- Tm2ZnS4 (space group Pnma): DFT (PBEsol) cell volume per atom 22.5 Å³/atom; vs experiment: volume 23.21 Å³/atom (diffraction)
- Al2W3O12 (space group Pbcn): revPBE cell volume per atom 16.4 Å³/atom
- caesium thiocyanate (space group Pnma, orthorhombic): SCAN cell volume per atom 26.2 Å³/atom; vs experiment: volume 26.31 Å³/atom (diffraction)
- MgZn2-type ScOs2: PET-OMat (a learned potential that was trained on PBE), at its own relaxed structure and not DFT's cell volume per atom 16.9 Å³/atom
- K2Te (space group Fm-3m): hybrid DFT (HSE06) cell volume per atom 45.8 Å³/atom; vs experiment: volume 45.15 Å³/atom (diffraction)
- K2NiF4-type Ba2ZrS4: r2SCANh cell volume per atom 27.9 Å³/atom
- β-CdTeO3 (space group Pnma): DFT (PBEsol) cell volume per atom 14.7 Å³/atom; vs experiment: volume 14.95 Å³/atom (293 K, diffraction)
- Cs2CdGe3Se8 (space group P212121, orthorhombic): AM05 cell volume per atom 34.4 Å³/atom; vs experiment: volume 31.10 Å³/atom (293 K, diffraction)
- alpha-Al2O3 (space group R-3c): vdW-DF2 cell volume per atom 9.0 Å³/atom; vs experiment: volume 8.47 Å³/atom (diffraction)
- alamosite (lead(II) metasilicate): DFT (LDA) cell volume per atom 14.2 Å³/atom; vs experiment: volume 14.93 Å³/atom (diffraction)
- stannite-type CZGeSe: DFT (PBE) cell volume per atom 22.6 Å³/atom; vs experiment: volume 21.73 Å³/atom (diffraction)
- L12 CoPt3: DFT (LDA) cell volume per atom 13.7 Å³/atom; vs experiment: volume 14.06 Å³/atom (diffraction)
- siderite (iron(II) carbonate): rev-vdW-DF2 cell volume per atom 9.6 Å³/atom; vs experiment: volume 9.75 Å³/atom (diffraction)
- D022 TaPd3 (space group I4/mmm, tetragonal): LAK cell volume per atom 16.0 Å³/atom; vs experiment: volume 15.01 Å³/atom (diffraction)
- CuSiO3·H2O (space group R-3): BEEF-vdW cell volume per atom 10.5 Å³/atom; vs experiment: volume 9.99 Å³/atom (diffraction)
- delafossite copper(I) gallium oxide: vdW-DF-cx cell volume per atom 11.0 Å³/atom; vs experiment: volume 11.32 Å³/atom (diffraction)
- CsGeI3 (space group R3m): r2SCAN+rVV10 cell volume per atom 42.0 Å³/atom; vs experiment: volume 42.79 Å³/atom (293 K, diffraction)
- NiAs-type PtSn (space group P63/mmc, hexagonal): SCAN cell volume per atom 19.8 Å³/atom; vs experiment: volume 19.91 Å³/atom (diffraction)
- C15 LaRh2 (space group Fd-3m): vdW-DF-cx cell volume per atom 18.2 Å³/atom; vs experiment: volume 18.49 Å³/atom (diffraction)
- matlockite-type SrClF (space group P4/nmm): r2SCAN0 cell volume per atom 19.6 Å³/atom; vs experiment: volume 19.74 Å³/atom (diffraction)
- vanadyl molybdate (space group P4/n, tetragonal): vdW-DF2 cell volume per atom 14.8 Å³/atom; vs experiment: volume 13.30 Å³/atom (diffraction)
- spinel cadmium iron oxide: DFT (r2SCAN) cell volume per atom 11.8 Å³/atom
- C15 ZrZn2 (space group Fd-3m, cubic): MS2 cell volume per atom 16.2 Å³/atom; vs experiment: volume 16.86 Å³/atom (diffraction)
- delafossite copper(I) chromite: vdW-DF-cx cell volume per atom 10.6 Å³/atom; vs experiment: volume 10.91 Å³/atom (diffraction)